DFT results

When Nb₃VC₂ (P3m1) is calculated with r²SCAN+D3(BJ) (remark: doubtful: the cell is unstable against strain in DFT), the VRH shear modulus G is 94.94 GPa, the modulus of elasticity (Hill average) is 251.0 GPa, the C11 is 427.9 GPa, the C12 is 162.1 GPa, the C13 is 125.6 GPa and the C33 is 433.8 GPa.
When Cr3Si-type V₃Ge is calculated with rev-vdW-DF2, the N(E) within ~0.2 eV of EF is 1.489 states/eV per atom.
When AgInSnO₄ (Pmc2₁) is calculated with PBE, the volume is 14 Å³/atom.
When ordered Mg₀.₂₅Zn₀.₇₅O (Pmm2) (ε_biax = +1.5% in the (001) plane) is calculated with BLYP+D3, the average electron effective mass is 0.22 m0.
When Ni₆SbTe₂ (I4mm) (ε_biax = -1% in the (110) plane) is calculated with LDA, the perpendicular strain ε⊥ along the (110) normal is 1.319 %.
When ordered Cd₀.₂₅Zn₀.₇₅O (P3m1) is calculated with HSE06@PBE, the calculated band gap is 1.7 eV. Measurements on Cd0.25Zn0.75O (alloy, P63mc) find a band gap of 2.46 eV (film, near-band-edge luminescence).
When Li₂MnFeO₄ (P2) is calculated with PBEsol (remark: doubtful), the c is 4.102 Å and the largest Fe–ligand distance in the first coordination shell is 2.116 Å.
We ran PBE+U on Na7GdIn4 (C2221) and found that its calculated band gap on the k-point mesh, which may exceed the true gap (0 if below 0.1 eV) is 0.00 eV.
We ran r2SCAN on cubic PbTiO3 (Pm-3m) and found that its volume is 12 Å³/atom. Measurements on PbTiO3 (P4mm) find a volume of 12.62 Å³/atom (298 K, diffraction).
We ran PBEsol on CaHf₂Pb₂ (P4/nmm) and found that its volume is 27 Å³/atom.
When CuAlCl₂Br₂ (Cm) is calculated with HSE06, the calculated band gap is 3.2 eV. Measurements on CuAlCl2Br2 (alloy, P-42c) find an optical gap of 4.39 eV (diffuse reflectance onset).
We ran PBEsol on Cu (ε_biax = -3% in the (110) plane) and found that its N(E) within ~0.2 eV of EF is 0.304 states/eV per atom and its mean carrier speed at the Fermi energy is 10.78 10⁵ m/s.